Calculated properties

compound	symmetry	system	theory	remark	result	observed
spinel Ga2ZnO4	-	-	DD-r2SCANH	-	calculated widest band gap in the vicinity of the Fermi level 5.675 eV; calculated energy gap between occupied and unoccupied states 5.675 eV	-
beta-Ga2Se3	-	Cr_Ga (site 2 of 2), 1 out of 12	GGA-PBEsol	doubtful	calculated widest band gap in the vicinity of the Fermi level 0.316 eV	undoped Ga2Se3 (β, Cc): band gap = 1.96 eV (300 K, indirect, electroabsorption)
monoclinic Ga6InP3As4	Cm, monoclinic	Sn_Ga (site 1 of 6), 1 out of 18	r²SCAN	doubtful	calculated widest band gap in the vicinity of the Fermi level 0.694 eV	-
orthorhombic Ga3NP2	Imm2, orthorhombic	neutral V_Ga (next to 1 N), 30-site supercell	DD-r2SCANH	doubtful: the k-mesh, or the interpolation on it, may be too coarse	calculated widest band gap in the vicinity of the Fermi level 0.261 eV; calculated energy gap between occupied and unoccupied states 0.261 eV	-
monoclinic GaSc7N8	C2/m, monoclinic	C_N (site 2 of 4), 1 out of 24	HSE	-	calculated widest band gap in the vicinity of the Fermi level 0.972 eV; calculated energy gap between occupied and unoccupied states 0.000 eV	-
trigonal W2InScO8	P-3m1, trigonal	-	HSEsol+SOC	-	calculated widest band gap in the vicinity of the Fermi level 4.806 eV; calculated energy gap between occupied and unoccupied states 4.806 eV	-
hexagonal ZnS	-	-	HSE	-	calculated widest band gap in the vicinity of the Fermi level 3.451 eV; calculated energy gap between occupied and unoccupied states 3.451 eV	band gap = 3.91 eV (2H, 2 K, gap at Gamma)
WMo2Se2Te4	P-6m2	Bi substituting for Te (site 2 of 2), 1 in 16	HISS	doubtful: the run may have ended in a false, metastable or unconverged electronic or spin state	calculated widest band gap in the vicinity of the Fermi level 0.272 eV; calculated energy gap between occupied and unoccupied states 0.000 eV; total magnetic moment per cell 0.000 Bohr magnetons; maximum local spin moment 0.985 Bohr magnetons	-
CaTi2O4-type Cr2MgO4	-	neutral V_O (next to 3 Cr and 2 Mg), 42-site supercell	HSE	not the ground state	calculated widest band gap in the vicinity of the Fermi level 1.742 eV; calculated energy gap between occupied and unoccupied states 1.742 eV; total magnetic moment per cell 36 Bohr magnetons; maximum local spin moment 2.597 Bohr magnetons	Cr2MgO4 (Fd-3m): band gap = 2.98 eV (nanostructure)
tetragonal SnGa4Sb2Se	I-42m, tetragonal	As_Sb, 1 out of 10	HSE	doubtful	calculated widest band gap in the vicinity of the Fermi level 0.592 eV; calculated energy gap between occupied and unoccupied states 0.592 eV	-
AgAlSiO4	I-4	-	DSH	-	calculated widest band gap in the vicinity of the Fermi level 6.221 eV; calculated energy gap between occupied and unoccupied states 6.221 eV	-
trigonal CrNaSe2	P-3m1, trigonal	-	r2SCAN0	-	calculated widest band gap in the vicinity of the Fermi level 2.299 eV; calculated energy gap between occupied and unoccupied states 2.299 eV; maximum local spin moment 3.187 Bohr magnetons	CrNaSe2 (R-3m): ordered moment = 2.3 μB (for Cr, neutron diffraction)
monoclinic Pb2SrCs2Se4	C2/m, monoclinic	neutral V_Se (7-fold site), 27-site supercell	HSE	-	calculated widest band gap in the vicinity of the Fermi level 0.882 eV; calculated energy gap between occupied and unoccupied states 0.842 eV	-
monoclinic Sn2Ge3STe4	Cm, monoclinic	-	r²SCAN	-	calculated widest band gap in the vicinity of the Fermi level 0.568 eV; calculated energy gap between occupied and unoccupied states 0.568 eV	-
CuAlTe2	I-42d	Ag substituting for Cu, 1 in 8	GGA-PBEsol	-	calculated widest band gap in the vicinity of the Fermi level 1.091 eV; calculated energy gap between occupied and unoccupied states 1.091 eV	undoped CuAlTe2 (I-42d): band gap = 2.06 eV
monoclinic TiMg4SiO8	C2/m, monoclinic	neutral V_Mg (6-fold site), 28-site supercell	HSE	-	calculated widest band gap in the vicinity of the Fermi level 2.143 eV; calculated energy gap between occupied and unoccupied states 0.934 eV; total magnetic moment per cell 2 Bohr magnetons; maximum local spin moment 0.599 Bohr magnetons	-
post-perovskite MgGeO3	Cmcm, orthorhombic	Mn_Mg, 1 out of 6	HSE	-	calculated widest band gap in the vicinity of the Fermi level 3.275 eV; calculated energy gap between occupied and unoccupied states 3.275 eV; total magnetic moment per cell 5 Bohr magnetons; maximum local spin moment 4.574 Bohr magnetons	undoped MgGeO3 (Pbca): optical gap = 5.68 eV (polycrystal, 295 K, diffuse reflectance)
cubic Sn4Cu3CaO12	Im-3, cubic	-	HSE	-	calculated widest band gap in the vicinity of the Fermi level 3.231 eV; calculated energy gap between occupied and unoccupied states 3.231 eV; maximum local spin moment 0.748 Bohr magnetons	-
orthorhombic CdP2	-	Cu_P (site 1 of 2), 1 out of 16	HSE	-	calculated widest band gap in the vicinity of the Fermi level 1.425 eV; calculated energy gap between occupied and unoccupied states 1.425 eV	undoped CdP2 (phase not stated): band gap = 2.02 eV
trigonal Zn4Mg2S5Te	P3, trigonal	neutral V_Zn (next to 4 S), 36-site supercell	HSE	-	calculated widest band gap in the vicinity of the Fermi level 3.341 eV; calculated energy gap between occupied and unoccupied states 0.000 eV	-
Na3Sr3La3O2F16	P1	far pair	HSE	-	calculated widest band gap in the vicinity of the Fermi level 4.047 eV; calculated energy gap between occupied and unoccupied states 3.352 eV; total magnetic moment per cell 2 Bohr magnetons; maximum local spin moment 0.915 Bohr magnetons	-
monoclinic SnCdPb6S8	P2/m, monoclinic	neutral V_Pb (site 1 of 4), 32-site supercell	r²SCAN	-	calculated widest band gap in the vicinity of the Fermi level 0.399 eV; calculated energy gap between occupied and unoccupied states 0.399 eV	-
YScNb2O8	C2	-	GGA-PBEsol	-	calculated widest band gap in the vicinity of the Fermi level 3.340 eV; calculated energy gap between occupied and unoccupied states 3.340 eV	-
cubic BaF2	-	neutral He_i, 24-site supercell	DSH	-	calculated widest band gap in the vicinity of the Fermi level 12.35 eV; calculated energy gap between occupied and unoccupied states 12.35 eV	undoped BaF2 (Fm-3m): band gap = 10.5 eV